Simulation summary

According to PBEsol, tetragonal beta-bismuth(III) oxide has a V/N of 17 Å^3/atom. Measurements on it find a volume of 16.91 Å³/atom (diffraction).

At the MACE-MPA-0 (machine-learned potential) level, MoTaHfSi₆ (P2) shows an incompressibility of 216 GPa.

At the LAK level, Ti<sub>2</sub>Hf<sub>2</sub>VN<sub>5</sub> (I4mm) shows a magnetic moment per atom of 0.2 μ_B/atom.

At the r2SCAN level, NaZnAs (P4/nmm) (+2.25% biaxial strain in the (001) plane) (remark: without LO-TO splitting) shows a highest phonon wavenumber at q = 0 (without LO–TO splitting) of 219 1/cm.

According to LAK, BiInGa<sub>2</sub>O<sub>6</sub> (P-3m1) (remark: doubtful: it includes the strain energy of another functional's geometry) has a formation energy from the elements of -1.9 eV/atom.

According to PBEsol, Hf₃TeSSe₄ (Cm) (remark: doubtful: the gap is so narrow that the bands may be crossed or inverted) has a calculated bandgap of 0.1 eV.

At the PBE+D3(BJ) level, ordered ZrS<sub>0.4</sub>Se<sub>1.6</sub> (P-3m1) (remark: doubtful) shows a V/N of 24 Å^3/atom.

According to Stillinger-Weber (force field), Zn3S2Se (Cm) has a V/N of 21 Å^3/atom.

At the PBEsol level, an isolated sheet of SnGeSSe (+1% uniaxial strain along a shortest lattice vector) shows a valence band maximum below the vacuum level of 4.7 eV.

At the HSE03 level, wurtzite magnesium selenide (P6<sub>3</sub>mc) (+4.5% biaxial strain in the (11-20) plane, other dimensions held) shows a calculated bandgap of 3.0 eV. As measured, unstrained MgSe (zinc blende, F-43m) has a band gap of 4.05 eV (300 K).

According to PBE+U, SrCr<sub>2</sub>As<sub>2</sub>O<sub>8</sub> (P1) has a formation energy from the elements of -2.2 eV/atom.

According to PBEsol, Co<sub>3</sub>O<sub>4</sub> (tricobalt tetroxide) (Fd-3m) (+1.6% biaxial strain in the (111) plane) has a V/N of 9 Å^3/atom. Experiment gives unstrained Co3O4 (Fd-3m) a volume of 9.43 Å³/atom (296 K, diffraction).